Calculated properties

DFT-r2SCAN gives the gallium indium nitride GaInN2 [P4/mmm, no. 123] (with the lattice vectors of ScInN2) a total DOS at the Fermi energy of 0.128 states/eV per atom.
In experiments on unstrained WO3 (P21/c), the smallest direct gap is 3.5 eV (direct optical gap, photoelectrochemical). HSE06@PBE predicts that the tungsten oxide WO3 [Pm-3m, no. 221] (+2.4% biaxial strain in (001), no Poisson relaxation) has a theoretical smallest direct gap of 3.046 eV.
revPBE predicts that MgGePBi [R3m, no. 160] (at 8 GPa) (remark: doubtful) has a density of electronic states g(E) within roughly 0.2 eV on either side of the Fermi level of 0.305 states/eV per atom.
DFT-PBE predicts that In2KCSb [P4mm, no. 99] (remark: doubtful) has a density of electronic states g(E) within roughly 0.2 eV on either side of the Fermi level of 0.319 states/eV per atom.
BLYP predicts that a sheet of In3GaTe4 (+3% biaxial strain in its plane) has an ionization potential of 4.97 eV.
LDA (VWN) gives Au2Ge2S5 [P-3m1, no. 164] a theoretical electronic band gap of 0.00 eV.
DFT-PBE predicts that an ultrathin sheet of Sb2S3 (remark: doubtful) has a direction-averaged hole mass mh (harmonic mean) of 0.442 m0.
Experiment gives WS2 (P63/mmc) a density of 7.5 g/cm³ (C7) and a = 3.153, c = 12.343 Å (hexagonal 2H, powder, 300 K, X-ray PDF refinement). rev-vdW-DF2 predicts that tungstenite (WS2) [P6_3/mmc, no. 194] has a volumetric mass density of 7.633 g cm⁻³, a mean NN distance of 2.416 angstrom, an a-axis length of 3.170 angstrom, a unit-cell edge length c of 12.40 angstrom and a min. NN distance for W of 2.416 angstrom.
SevenNet-0 (machine-learned potential) predicts that Co3IrGeSi3 [R3, no. 146] (+2% strain applied along the [11-20] axis) has a V/N of 12.1 Å³/atom.
DFT-PBEsol predicts that the lanthanum bismuth aluminum oxide LaBiAl2O6 [P4/nbm, no. 125] has a configurational energy (I-42m ordering taken as zero) of 4.255 meV/atom and a direction-averaged hole mass mh (harmonic mean) of 1.013 m0.
DFT-r2SCAN predicts that the hafnium molybdenum nitride HfMo3N4 [P2/m, no. 10] has a V/N of 10.4 Å³/atom.
PET-OMAD-S (machine-learned potential) predicts that HfZrNbN3 [P-3m1] (+2% uniaxial strain along [11-20]) has an elastic strain energy of 3.646 meV/atom and a uniaxial stress σ (positive in tension) of 5.131 GPa.
PET-OMat-S+D3(BJ) (machine-learned potential) predicts that the chromium silicide CrSi2 [P6_422, no. 181] (+1.2% strain applied along the [0001] axis) has a lowest optical phonon frequency at Γ (imaginary shown as negative) of 215.8 cm-1.
DFT (LDA) gives the titanium hafnium silicide TiHfSi2 [Pmmm, no. 47] a ΔEf of -0.56 eV atom⁻¹.
DFT-PBEsol gives ZrNiSi2 [Pmn21] (-1% biaxial strain in the (010) plane) a density of electronic states g(E) within roughly 0.2 eV on either side of the Fermi level of 0.289 states/eV per atom, an elastic strain energy of 2.332 meV/atom and a mean in-plane stress σ∥ (positive = tensile) of -2.660 GPa.
DFT-PBEsol gives Rb3As5O9 [P31m, no. 157] a B0 of 15 GPa.
DFT-PBEsol gives NiAg intermetallic [R-3m, no. 166] (+1% strain applied along the [0001] axis) a lowest optical phonon frequency at Γ (imaginary shown as negative) of 109.2 cm-1.
MS2 predicts that the tantalum molybdenum nitride TaMoN2 [P-6m2, no. 187] has a density of electronic states g(E) within roughly 0.2 eV on either side of the Fermi level of 0.459 states/eV per atom and a mean Fermi velocity ⟨vF⟩ of 4.642 10⁵ m/s.
DFT (LDA) gives HfZrO4 [I-4m2] a V/N of 13.7 Å³/atom.
DFT-r2SCAN predicts that 4H-Ge ((0001)-plane biaxial strain: +2%) has a mean in-plane stress σ∥ (positive = tensile) of 3.262 GPa.
RPBE predicts that the zirconium phosphide Zr2P [P-62m, no. 189] has a density of electronic states g(E) within roughly 0.2 eV on either side of the Fermi level of 0.738 states/eV per atom.
DFT-PBEsol predicts that VNbCN [P4/mmm] (+2.4% biaxial strain in the (001) plane) has a density of electronic states g(E) within roughly 0.2 eV on either side of the Fermi level of 0.618 states/eV per atom, a mean Fermi velocity ⟨vF⟩ of 5.027 10⁵ m/s, an elastic strain energy of 25.58 meV/atom and a mean in-plane stress σ∥ (positive = tensile) of 16.69 GPa.
PET-OMAD-S (machine-learned potential) predicts that Cd5S2SeTe2 [I-4m2, no. 119] (remark: without LO-TO splitting) has a top zone-centre optical mode of 258 cm-1.
As measured, CaCO3 (calcite, R-3c) has a highest zone-centre phonon of 1440 cm⁻¹ (powder, film, micro-Raman). DFT-PBE predicts that calcite CaCO3 [R-3c, no. 167] (remark: without LO-TO splitting) has a top zone-centre optical mode of 1400 cm-1.